First-principles data

compound & symmetry & case & functional & result & expt. \\
\hline
cubic barium calcium tungsten oxide & - & - & DFT-HSE06 & calculated direct gap E$_g$^dir 4.37 eV; mass density 6.67 g cm⁻³; energy above the convex hull of competing phases -62 meV/atom & Ba2CaWO6 (I4/m): optical gap = 3.6 eV (at room temperature, from the onset of optical absorption) \\
Na2AuP & Cmcm & temperature: 300 & Boltzmann equation in PET-MAD (on a structure that the potential relaxed and DFT didn't) & Λ$_{50}$ at room temperature (phonon BTE, MLIP) 7.5 nm & - \\
Cs3PdF5 & Pnma & - & DFT-r2SCAN & atomic volume 24.9 Å^3/atom & - \\
NaGaTe2 & I4/mcm & - & r2SCAN+rVV10 & mass density 5.10 g cm⁻³; energy above the convex hull of competing phases -6 meV/atom; E$_{coh}$ 3.00 eV atom⁻¹ & - \\
tetragonal PbTh$_2$ON & I$\bar{4}$m2 & - & DFT-r2SCAN & r2SCAN square-wire resistivity ρ (w = 8 nm, T = 300 K) 32.6 μΩ·cm & - \\
orthorhombic LiAuS & Cmme & - & DFT-r2SCAN & total (electronic + ionic) dielectric constant 9.1 & - \\
SrZn2 & Imma & - & DFT-r2SCAN & atomic volume 23.3 Å^3/atom & volume = 24.28 Å³/atom (diffraction) \\
hexagonal BaCa$_3$Te$_4$ & P6$_3$/mmc & - & r2SCAN+rVV10 & atomic volume 34.5 Å^3/atom & - \\
rhombohedral Na$_2$Zn(CO$_3$)$_2$ & R$\bar{3}$ & - & DFT-r2SCAN & atomic volume 10.4 Å^3/atom & - \\
tetragonal Y$_2$SnSi$_2$ & P4/mbm & - & DFT-r2SCAN & atomic volume 22.3 Å^3/atom & - \\
monoclinic Y$_5$Ga$_3$ & C2/m & - & r2SCAN, from the optical spectrum & plasma frequency of the Drude term 1.54 eV & - \\
rhombohedral Li$_3$CuO$_2$ & R$\bar{3}$m & - & DFT-r2SCAN & mass density 3.48 g cm⁻³; energy above the convex hull of competing phases 82 meV/atom; E$_{coh}$ 3.95 eV atom⁻¹ & - \\
rhombohedral Hg$_2$AuSbF$_6$ & R$\bar{3}$ & wavelength: 633, thickness: 10 & r2SCAN, from the optical spectrum & plasma frequency of the Drude term 5.26 eV & - \\
triclinic LiTlBeCl$_6$ & P1 & - & r2SCAN+rVV10 & atomic volume 21.9 Å^3/atom & - \\
LiCa2Pt2 & Immm & - & DFT-PBEsol & line resistivity at 8 nm linewidth and 300 K (square cross-section) 12.0 μΩ·cm & - \\
cubic SrCaNF & F$\bar{4}$3m & - & DFT-r2SCAN & mass density 3.93 g cm⁻³; energy above the convex hull of competing phases 16 meV/atom; E$_{coh}$ 4.54 eV atom⁻¹ & - \\